DFT results

rev-vdW-DF2 run on Cl (Cmce), at 1.5 GPa finished: lowest q = 0 optical phonon frequency ν_opt (minus sign if imaginary) = 53.53 cm^-1
PET-OMat-S (machine-learned potential) run on half-Heusler BiErPd finished: ΔEf = -0.89 eV/atom
DFT-PBEsol run on ordered Hf0.5Ti0.5VN2 (Pmm2, No. 25), -0.8% uniaxial strain parallel to [001] finished: volume = 9.5 Å³/atom
BEEF-vdW run on Bi3CaFe3O12Ti (R3, No. 146), in the SrBi3Fe3TiO12 lattice finished: net magnetization = 0.75 μB/atom
DFT (r2SCAN) run on MnS2 (Fd-3m), on the lattice of TiS2 finished: maximum atom-resolved spin moment = 3.275 μB; vs expt.: unstrained MnS2 (pyrite, Pa-3): ordered moment = 5 μB (for Mn)
DFT (r2SCAN) run on YCo3 (R-3m) finished: ΔEf = -0.13 eV/atom
DFT-PBEsol run on Ni5AuAgIn5 (Cm) finished: average DOS within approximately ±0.4 eV of the Fermi level = 0.492 states/eV per atom
MACE-MPA-0+D3(BJ) (machine-learned potential) run on kesterite-type Cu2GeTe4Zn finished: ΔEf = -0.11 eV/atom
MACE-MPA-0 (machine-learned potential) run on Ca5Cd2 (C2/c, No. 15) (remark: doubtful: it relaxed to a cell whose proportions differ from the given one's by over 8%) finished: volume = 35.3 Å³/atom
OFR2 run on AgCu4Dy (F-43m, No. 216) finished: computed Eg = 0.00 eV
DFT (LDA) run on TiMoS2Te2 (P-6m2), on the lattice of HfMoS2Te2 finished: average DOS within approximately ±0.2 eV of the Fermi level = 0.664 states/eV per atom, spin polarisation of the electronic states near the Fermi level = 13.78 %, maximum atom-resolved spin moment = 0.102 μB
r²SCAN0 run on orpiment (As2S3), -1% equibiaxial strain in (010) finished: computed min. direct gap = 3.843 eV; vs expt.: unstrained As2S3 (phase not stated): smallest direct gap = 2.9 eV (single crystal, 10 K, strong direct-transition edge, optical absorption)
DFT-PBEsol run on CdZn3Se2Te2 (R3m) finished: volume = 26.5 Å³/atom
mBEEF run on In3Pt7 (C2/m, No. 12) finished: average DOS within approximately ±0.2 eV of the Fermi level = 0.557 states/eV per atom
PBEsol+DMFT run on MoO5P (C2/c, No. 15) finished: computed Eg = 0.00 eV
rev-vdW-DF2 run on N (P-1, No. 2), at 1 GPa finished: computed min. direct gap = 6.693 eV; vs expt.: N2 (Pa-3): optical gap = 8.5 eV (film, 6 K, VUV absorption)